Calculated properties

Q: What does revPBE+D3 give for Tb3Fe5O12 (Ia-3d) (remark: 4f levels left out)?
A: The computed band-gap energy is 0.7 eV.

Q: What does DFT (PBEsol) give for cubanite (CuFe2S3) (Pnma) (remark: it relaxed far from the starting structure)?
A: The m_spin(Fe) is 0.99 Bohr magnetons.
Experimentally, it has an ordered moment of 3.2 μB (for Fe, roughly).

Q: What does HSE06 hybrid DFT give for gupeiite (Fe3Si) (remark: in the listed cell's axes, as a mean over any domains of the calculated R-3m structure)?
A: The elastic tensor component C11 is 178 GPa, the elastic tensor component C12 is 105 GPa, the elastic tensor component C13 is 105 GPa, the elastic tensor component C33 is 178 GPa, the elastic tensor component C44 is 132 GPa and the elastic tensor component C66 is 132 GPa.
When Fe3Si (Fm-3m) is measured, the C11 is 232 GPa (single crystal, 293 K, ultrasonic), the C12 is 156 GPa (single crystal, 293 K, ultrasonic) and the C44 is 135.55 GPa (DO3).

Q: What does r2SCAN meta-GGA give for Sc2Co (I4/mcm)?
A: The m_spin(Co) is 0.00 Bohr magnetons.

Q: What does r²SCANh give for LiZnP (F-43m)?
A: The computed direct band gap is 2.71 eV.

Q: What does RPBE give for TbVO4 (I41/amd)?
A: The unit-cell parameter a is 7.309 Å and the length of lattice vector c is 6.375 Å.
In the lab, TbVO4 (I41/amd) shows a = 7.177, c = 6.326 Å (powder).

Q: What does DD-r²SCANH give for alpha-Al2O3 (R-3c) (on the r2SCAN structure)?
A: The computed direct band gap is 10.18 eV.
When it is measured, the band gap is 8.8 eV.

Q: What does HSE06 hybrid DFT give for Ba2GdInTe5 (Cmc21)?
A: The unit-cell parameter a is 4.570 Å, the b-axis length is 20.487 Å and the length of lattice vector c is 14.293 Å.
As measured, Ba2GdInTe5 (Cmc21) has a = 4.501 Å (153 K, X-ray diffraction, on the paper's own axes).

Q: What does vdW-DF2 give for Ni2ZrAl (Fm-3m)?
A: The E_form is -0.6 eV atom⁻¹.

Q: What does DFT (PBEsol) give for σ-Ta2Al?
A: The E_form is -0.2 eV atom⁻¹.
When Ta2Al (P42/mnm) is measured, the formation enthalpy is -34.2 kJ/mol (298 K, Knudsen effusion mass spectrometry).

Q: What does vdW-DF3-opt2 give for Ca2CuO3 (Immm)?
A: The V/N is 12 Å³ per atom.
Experimentally, it has a volume of 12.56 Å³/atom (diffraction).

Task: estimate the SCAN result for rutile CrO2 (P42/mnm).
Answer: computed band-gap energy 0.0 eV